DFT results

[DFT (PBEsol)] hexagonal cadmium sulfide, uniaxial [11̄00] strain of -2.25%, laterally clamped (remark: without LO-TO splitting): top optical phonon = 308 cm-1; vs experimental value: CdS (F-43m): highest zone-centre phonon 246 cm⁻¹ (film, 4.1 nm, 100 K, in situ resonant Raman)
[DFT (PBEsol)] Hf4O in Pm-3m (remark: without LO-TO splitting): top optical phonon = 465 cm-1
[MACE-MPA-0 (machine-learned potential)] Ni6Ga4AlSi in I4/mmm (remark: without LO-TO splitting): top optical phonon = 336 cm-1
[DFT (PBEsol)] tetragonal Mg₂CuAu₄ in No. 139 (remark: without LO-TO splitting): top optical phonon = 286 cm-1
[DFT-LDA] monoclinic CaSF in No. 12, cell parameters taken from BaSF (remark: without LO-TO splitting): top optical phonon = 464 cm-1
[PET-OMAD-S (machine-learned potential)] In3GaP4 in P-4m2 (remark: without LO-TO splitting): top optical phonon = 337 cm-1
[DFT (PBEsol)] Sc2RuPt in P4/mmm, +3% biaxial strain in the (100) plane (remark: without LO-TO splitting): top optical phonon = 307 cm-1
[MACE-MPA-0+D3(BJ) (machine-learned potential)] orthorhombic CuNCO in No. 63 (remark: without LO-TO splitting): top optical phonon = 2136 cm-1
[hybrid DFT (HSE06)] hexagonal Sc₂GeN in No. 194 (remark: without LO-TO splitting): top optical phonon = 485 cm-1
[DFT (PBEsol)] hexagonal LiSr₂AgAs₂ in No. 187 (remark: without LO-TO splitting): top optical phonon = 380 cm-1
[hybrid DFT (HSE06)] In4AlP4As in I-4m2 (remark: without LO-TO splitting): top optical phonon = 413 cm-1
[DFT (PBEsol)] monoclinic SrLaO₄ in No. 8, biaxially strained by +1.5% in the (100) plane (remark: without LO-TO splitting): top optical phonon = 1019 cm-1
[DFT (PBEsol)] zinc-blende aluminum arsenide in No. 216, biaxially strained by -0.75% in the (110) plane (remark: without LO-TO splitting): top optical phonon = 360 cm-1; vs experimental value: unstrained AlAs (zinc blende, F-43m): highest zone-centre phonon 363 cm⁻¹ (Raman)
[hybrid DFT (HSE06)] LiZn2GaMg in I-4m2 (remark: without LO-TO splitting): top optical phonon = 266 cm-1
[DFT (r2SCAN)] TaCo2Al in Fm-3m, -1.5% biaxial strain in the (001) plane (remark: without LO-TO splitting): top optical phonon = 340 cm-1
[rVV10] Zr2SnSe3Te3 in P3m1, on the lattice of Zr2TiSe3Te3 (remark: without LO-TO splitting): top optical phonon = 240 cm-1